{"formula": "Ti8V3CrIr4", "sg": "Pm-3m", "xc": "PBEsol+DMFT", "largest screened d-shell local moment in the paramagnetic phase [μ_B]": 1.317, "largest instantaneous d-electron local moment [μ_B]": 2.244, "mass enhancement factor": 1.951}
{"formula": "cadmium beryllium sulfide CdBe2S3", "sg": "Cc", "xc": "DFT-PBEsol", "formation energy from the elements [eV/atom]": -0.89}
{"formula": "uranium rhenium boride UReB4", "sg": "Cmmm", "xc": "rVV10+SOC", "computed E_gap [eV]": 0.00}
{"formula": "Mn2Fe3Pt2Ni3 intermetallic", "sg": "P4mm", "case": "(110) slab, 3.7 Å thick", "xc": "hybrid DFT (HSE06)", "remark": "not the ground state", "computed E_gap [eV]": 0.00}
{"formula": "strontium ruthenium silver oxide Sr2RuAgO6", "sg": "R3", "case": "Cs_Sr center (6-fold site), site fraction 1/8", "xc": "optPBE-vdW", "net spin magnetization integrated over the cell [μ_B]": 2.999, "highest spin moment of any atom [μ_B]": 0.907}
{"formula": "(110)-oriented CsCl-type ThSb surface", "case": "8.1 Å thick", "xc": "DFT (r2SCAN)", "work function φ [eV]": 3.53}
{"formula": "Y5Ge3", "sg": "P63/mcm", "case": "Zr substituting for Y (8-fold site), 1 in 20", "xc": "r2SCAN+SOC", "density of electronic states g(E) within roughly 0.4 eV on either side of the Fermi level [states/eV per atom]": 0.574}
{"formula": "yttrium nickel palladium arsenide Y2NiPdAs2", "sg": "Pmc21", "xc": "DFT (r2SCAN)", "remark": "doubtful", "computed E_gap [eV]": 0.00}
{"formula": "NbIr3 intermetallic", "sg": "P63/mmc", "case": "(10-10) slab, 9.6 Å thick", "xc": "PET-OMat-S (machine-learned potential)", "surface formation energy [J/m2]": 2.71}
{"formula": "1T'-WTe2", "sg": "P21/m", "case": "sheet, 1 layer", "expt.": "WTe2 (Pmn21): work function = 4.9 eV ((001) face, laser ARPES)", "xc": "optB88-vdW", "work function φ [eV]": 4.55}
{"formula": "titanium osmium ruthenium silicide TiOsRuSi", "sg": "F-43m", "xc": "DFT (r2SCAN)", "mixing energy relative to TiRu2Si and TiOs2Si in the Fm-3m structure [meV/atom]": -4.088}
{"formula": "ruthenium niobium oxide RuNbO4", "sg": "P-421m", "xc": "DFT-PBEsol", "density of electronic states g(E) within roughly 0.4 eV on either side of the Fermi level [states/eV per atom]": 0.351}
{"formula": "SnSiGe2", "sg": "Pmm2", "case": "neutral Sn_Si center (site 3 of 3), 32-atom cell, chemical potentials of the pure elements", "xc": "DFT (LDA)", "remark": "doubtful: it includes the strain energy of another functional's geometry", "formation enthalpy [eV]": -0.31}
{"formula": "Al4CN2O", "sg": "I-42m", "case": "neutral V_O center, 40-atom cell, chemical potentials of the pure elements", "xc": "MACE-MPA-0 (machine-learned potential)", "formation enthalpy [eV]": 7.15}
{"formula": "MgRh2Ni intermetallic", "sg": "I-4m2", "case": "(100) slab, 3.7 Å thick", "xc": "hybrid DFT (HSE06)", "density of electronic states g(E) within roughly 0.2 eV on either side of the Fermi level [states/eV per atom]": 0.436}
{"formula": "L12 Cu3Au", "sg": "Pm-3m", "case": "Ge_Au center, site fraction 1/8", "xc": "DFT-PBEsol", "ΔE_sub [eV]": 0.14}
{"formula": "scandium selenide Sc2Se", "sg": "P63/mmc", "case": "(10-11) slab, 8.9 Å thick", "xc": "HSE12s", "work function φ [eV]": 3.29}
{"formula": "MgPd2Ga intermetallic", "sg": "Fm-3m", "case": "neutral V_Ga center, 32-atom cell, chemical potentials of the pure elements", "xc": "DFT (r2SCAN)", "formation enthalpy [eV]": 2.06}
{"formula": "(11-20)-oriented Ga4BAs4Sb surface", "sg": "R3m", "case": "5.9 Å thick", "xc": "hybrid DFT (HSE06)", "electron affinity [eV]": 4.34}
{"formula": "gold tin bismuth antimonide Au3Sn3Bi2Sb", "sg": "P1", "xc": "MACE-MPA-0 (machine-learned potential)", "formation energy from the elements [eV/atom]": -0.05}
{"formula": "Bi2MnMgS4Br2", "sg": "C2/m", "xc": "DFT-PBEsol", "remark": "not the ground state", "directionally averaged hole effective mass (harmonic mean) [m0]": 0.720, "shear modulus (VRH average) [GPa]": 25.77, "Hill-averaged Young's modulus [GPa]": 65.05, "highest spin moment of any atom [μ_B]": 4.233, "VRH Poisson's ratio": 0.262, "vL (polycrystal) [km/s]": 3.736}
{"formula": "CoPdNi", "sg": "C2/m", "case": "(100) surface, 5.3 Å film", "xc": "hybrid DFT (HSE06)", "density of electronic states g(E) within roughly 0.2 eV on either side of the Fermi level [states/eV per atom]": 0.268, "spin polarisation near the Fermi level [%]": -4.88, "highest spin moment of any atom [μ_B]": 2.303}
{"formula": "cesium calcium manganese chloride CsCaMnCl6", "sg": "C2", "case": "(100) slab, 13.8 Å thick", "xc": "PET-OMat-S (machine-learned potential)", "surface formation energy [J/m2]": 0.10}
{"formula": "copper iron sulfide CuFe2S3", "sg": "Pnma", "xc": "PBEsol+DMFT", "largest screened d-shell local moment in the paramagnetic phase [μ_B]": 0.597, "largest instantaneous d-electron local moment [μ_B]": 1.918, "mass enhancement factor": 1.596}
{"formula": "Ti2MnIn", "sg": "P4/mmm", "xc": "DFT-PBEsol", "density of electronic states g(E) within roughly 0.4 eV on either side of the Fermi level [states/eV per atom]": 0.607}
{"formula": "MnFe3N4", "sg": "I-42m", "case": "Co substituting for Mn, 1 in 4", "xc": "DFT (r2SCAN)", "ΔE_sub [eV]": 0.48}
{"formula": "tantalum manganese sulfide TaMn2S6", "case": "Se_S center (next to 2 Mn and 1 Ta) in a sheet, site fraction 1/18", "xc": "DFT-PBEsol", "remark": "doubtful: the result may have an error that comes from the set-up or the analysis", "work function φ [eV]": 5.49}
{"formula": "Mg5Cu intermetallic", "sg": "P-62m", "case": "(10-10) slab, 9.2 Å thick", "xc": "DFT-PBEsol", "density of electronic states g(E) within roughly 0.2 eV on either side of the Fermi level [states/eV per atom]": 0.459}
{"formula": "(100)-oriented AlIn2AsSb2 surface", "sg": "I-4m2", "case": "4.4 Å thick", "xc": "r2SCAN+rVV10", "surface formation energy [J/m2]": 0.55}
{"formula": "ilmenite SnZnO3", "case": "Mo_Zn center, site fraction 1/8", "xc": "DFT (r2SCAN)", "lattice parameter a [angstrom]": 5.335, "c [angstrom]": 14.15, "average distance from the impurity site to the 6 nearest atoms [angstrom]": 2.134, "lattice volume change on a per-atom basis [%]": 1.981}
{"formula": "rock-salt NbC", "sg": "Fm-3m", "case": "Ba_Nb center, site fraction 1/16", "xc": "LAK", "remark": "doubtful: it includes the strain energy of another functional's geometry", "ΔE_sub [eV]": 8.00}
{"formula": "Y2C electride", "sg": "R-3m", "xc": "SG4", "remark": "doubtful: it includes the strain energy of another functional's geometry", "formation energy from the elements [eV/atom]": -0.30}